DFT results

BiO₃Y (R-3), under an applied pressure of 2 GPa | r2SCANh | calculated band gap Eg 3.74 eV [experimental value: BiO3Y (defective fluorite-type cubic, Fm-3m): smallest direct gap = 3.6 eV (film, spectroscopic ellipsometry and optical transmission)]
CN₃Nb₂Zr₂ (Cmmm) | PBEsol+SOC (remark: doubtful: it includes the strain energy of another functional's geometry) | formation energy per atom -1.33 eV per atom
Sn2Ge5Si (P3m1) | PET-OMat-S (machine-learned potential) (remark: without LO-TO splitting) | ω_max(Γ) 360 cm^-1
In₂NTe (P4/mmm) | PET-OMAD-S (machine-learned potential) (remark: doubtful: the cell and its end members may not have kept one structure) | energy relative to the composition-weighted average of InTe and InN in their Fm-3m forms 794.2 meV/atom
RbFeO3 (R-3m) | DFT (PBEsol) | bulk modulus K 64 GPa
S₂Sn (I-42d) | PET-OMat-S+D3(BJ) (machine-learned potential) (remark: doubtful: it relaxed to a cell whose proportions differ from the given one's by over 8%) | formation energy per atom -0.44 eV per atom [experimental value: S2Sn (P-3m1): formation enthalpy = -150 kJ/mol (298 K, thermochemical tables)]
CaSSrTe (R3m) | r2SCAN meta-GGA | hole effective mass (harmonic mean over directions) 0.450 m_0
InN₃ScY (P3m1), -3% (0001) biaxial strain, out-of-plane dimension fixed | DFT-LDA | calculated lowest direct bandgap 1.732 eV